Simulation summary

According to GGA-PBEsol, monoclinic Ca2V2N3 (space group C2/m) has a density of states N(E) averaged over approximately EF ± 0.2 eV of 0.370 states/eV per atom.
According to HSE, Rb3KIn4P4H4 (space group R3m) (remark: doubtful: two programs disagree under PBEsol) has a reciprocal of the direction-averaged inverse hole effective mass of 0.310 m_e.
According to GGA-PBEsol, monoclinic ordered SrMgZn0.5Hg1.5Si2 (space group Cm) (on the lattice of Sr2Mg2ZnCu3Si4) has a bulk elastic modulus of 110 GPa.
According to rVV10, cubic Ne (space group Fm-3m) (remark: doubtful: two programs disagree under rVV10) has a reciprocal of the direction-averaged inverse hole effective mass of 5.448 m_e.
When Ti2InN (P63/mmc) is measured, the density is 6.54 g/cm³ (theoretical density from lattice parameters). At the r²SCAN level, rhombohedral Ti2InN (space group R3m) shows an a-axis length of 3.064 angstrom, a c-axis length of 21.20 angstrom, a crystal density of 6.492 g cm⁻³ and a nearest-neighbor distance averaged over all atoms of 2.316 angstrom.
According to MACE-MPA-0 (machine-learned potential), tetragonal SrRu2Sn2 (space group I4/mmm) has a Hill shear modulus of 32.65 GPa, an E_Hill of 87.56 GPa, a single-crystal elastic constant C11 of 120.3 GPa, a single-crystal elastic constant C12 of 71.05 GPa, a single-crystal elastic constant C13 of 78.55 GPa and a single-crystal elastic constant C33 of 129.7 GPa.
At the r²SCAN level, orthorhombic Ba2AuN (space group Cmcm) shows a maximum first-shell N–neighbour separation r_max of 2.865 angstrom.
Experiment gives unstrained CsPbCl3 (Pm-3m) a volume of 35.22 Å³/atom (diffraction). At the MACE-MPA-0 (machine-learned potential) level, cubic CsPbCl3 (space group Pm-3m) (-1% biaxial strain in the (001) plane) shows a cell volume per atom of 37.5 Å^3/atom.
At the DD-r²SCANH+SOC level, monoclinic C4H7I2NSe2 (space group Cc) shows a computed bandgap energy of 3.66 eV.
According to GGA-PBEsol, monoclinic NiTaNb2W4 (space group C2/m) has an E_form of 0.05 eV/atom.
According to DFT-LDA, 2H-PbI2 (space group P-3m1) has a lowest Γ-point phonon frequency excluding acoustic modes (imaginary reported as negative) of 65.93 cm⁻¹.
At the GGA-PBEsol level, monoclinic FeIr4 (space group C2/m) (-2% biaxial strain in the (001) plane) shows a maximum first-shell Fe–neighbour separation r_max of 2.693 angstrom and an out-of-plane strain normal to (001) of 1.480 %.